First-principles data

rhombohedral BaPdH₆ (R3̄m) by PET-MAD-S 1.6 (machine-learned potential) => volume 12.0 Å³ per atom
cubic MgMo₂O₄ (Fd3̄m), at 12 gigapascals by DFT (LDA) => volume 10.3 Å³ per atom
tetragonal FeRu₃Al₄ (P4/mmm), lattice parameters set to FeNi₃Al₄ values by DFT-PBEsol (remark: without LO-TO splitting) => highest zone-center phonon frequency 396 cm⁻¹
cubic Cu₃Sn (Pm3̄m) by DFT-PBEsol => volume 13.8 Å³ per atom [measured: Cu3Sn (Cmcm): volume 14.29 Å³/atom (293 K, diffraction)]
triclinic Zn₃V₂O₈ (P1̄), at 15 gigapascals by DFT-PBEsol (remark: without LO-TO splitting) => highest zone-center phonon frequency 892 cm⁻¹
tetragonal PtCu₂Ga (P4/mmm) by r²SCAN-L => formation energy -0.30 eV per atom
tetragonal Rh₅PtAu₂Zn₄ (I4/mmm) by SOGGA => formation energy -0.17 eV per atom
Sc2TiGa (P4/mmm) by HSEsol => volume 19.2 Å³ per atom
Na2CdGeS4 (I-4) by DFT-PBEsol => shear modulus (Hill average) 8.67 GPa, Young's modulus (Hill average) 23.76 GPa, elastic constant C11 59.82 GPa, elastic constant C12 27.24 GPa, elastic constant C13 30.39 GPa
Ag2RbPS4 (I-42m) by DFT (LDA) => mean electronic relative permittivity 6.146, long-wavelength refractive index (mean over directions) 2.479, birefringence (extraordinary less ordinary index) -0.159
orthorhombic SnSi₄Ge₅ (Imm2) by GFN1-xTB (tight binding) (remark: doubtful: the gap is so narrow that the bands may be inverted) => hole mass (harmonic mean over directions) 0.308 m_e
tetragonal CuGaZn (P4/nmm) by DFT-HSE06 => density of states within about 0.2 eV of the Fermi level 0.288 states/eV per atom
tetragonal CuGa₂AsS₂ (I4̄m2), -1% [100] uniaxial strain by DFT-r2SCAN => energy relative to the unstrained cell 0.785 meV/atom, uniaxial stress, positive in tension -1.219 GPa
Ga2AlBP4 (P3m1), +1.5% biaxial strain in the (10-10) plane by DFT-r2SCAN => lowest optical phonon at the zone centre (negative if imaginary) 75.42 cm⁻¹
B2AsSb (R3m), -1.5% uniaxial strain along [1-100] by HSE12s => calculated band gap 0.96 eV
CuIr3 (Cmmm) by SevenNet-l3i5 (machine-learned potential) => shear modulus (Hill average) 92.23 GPa, Young's modulus (Hill average) 250.1 GPa, highest zone-centre vibration of the computed cell 198.3 cm⁻¹, Poisson's ratio (Hill average) 0.356, longitudinal speed of sound in a polycrystal 4.660 km/s, transverse speed of sound in a polycrystal 2.205 km/s
YRhTe (F-43m) by DFT-HSE06 => calculated smallest direct gap 0.862 eV
tetragonal YScSi (P4/nmm) by DFT-PBEsol (remark: without LO-TO splitting) => highest zone-center phonon frequency 266 cm⁻¹
monoclinic BaSrSn₂Se₄ (P2/m) by DFT-PBEsol => bulk modulus 48 GPa
rhombohedral NbWTi₂C₄ (R3m) by DFT-r2SCAN => density 8.340 g/cm³, mean distance to the nearest neighbour 2.178 Å, lattice constant a 3.092 Å, lattice constant c 30.34 Å, mean distance from the Nb site to its 6 nearest neighbours 2.218 Å
orthorhombic V₂Fe (Fddd) by DFT-r2SCAN => lowest optical phonon at the zone centre (negative if imaginary) 101.3 cm⁻¹
Pt4S3Se3Te2 (P3m1) by rVV10 (remark: without LO-TO splitting) => highest zone-center phonon frequency 288 cm⁻¹
monoclinic Sr₂Sb₂O₂S₃ (C2/m) by DFT-HSE06 => density 4.588 g/cm³, mean distance to the nearest neighbour 2.317 Å, lattice constant a 13.02 Å, lattice constant b 3.895 Å, lattice constant c 9.518 Å, β of the conventional cell 124.9 °
orthorhombic ScInN₂ (Pmmn) by DFT-PBEsol => formation energy -0.95 eV per atom